First-principles data

When BaCu<sub>3</sub>O<sub>4</sub> in Cmmm, orthorhombic is calculated with HSE06, the volume is 15 Å³/atom. When BaCu3O4 (Cmmm) is measured, the volume is 14.80 Å³/atom (diffraction).
When the (310) facet of Cs<sub>2</sub>XeF<sub>6</sub> in Cmce, orthorhombic is calculated with r2SCAN (remark: perhaps lowered by a distortion), the surface energy is 0.1 J/m2.
We ran r²SCAN+rVV10 on CuCdSi<sub>3</sub>As<sub>5</sub> in P1, triclinic (NSP calculation) and found that its density is 4.87 g/cm³ and its cohesive energy is 3.64 eV/atom.
When V9Si8O23F4 in P-1 is calculated with r²SCAN+rVV10, the shear modulus is 31 GPa and the Young's modulus is 79 GPa.
We ran r²SCAN+rVV10 on SrSnTa<sub>2</sub>O<sub>8</sub> in C2/c, monoclinic (NSP calculation) and found that its theoretical least direct gap is 4.00 eV.
We ran r2SCAN on the (101) facet of Sc<sub>3</sub>Co<sub>4</sub>Pd<sub>2</sub>In<sub>3</sub> in I4/mmm, tetragonal and found that its surface energy is 1.7 J/m2.
When Co<sub>2</sub>Sb<sub>2</sub>O<sub>5</sub> in P-1, triclinic is calculated with r²SCAN+U+rVV10 (remark: the magnetic order is undecided), the net moment is 0.1 μB/atom.
When MgPd2 in Pnma is calculated with isotropic Eliashberg theory in r²SCAN, the superconducting temperature by isotropic Eliashberg theory in r2SCAN is 0.0 K.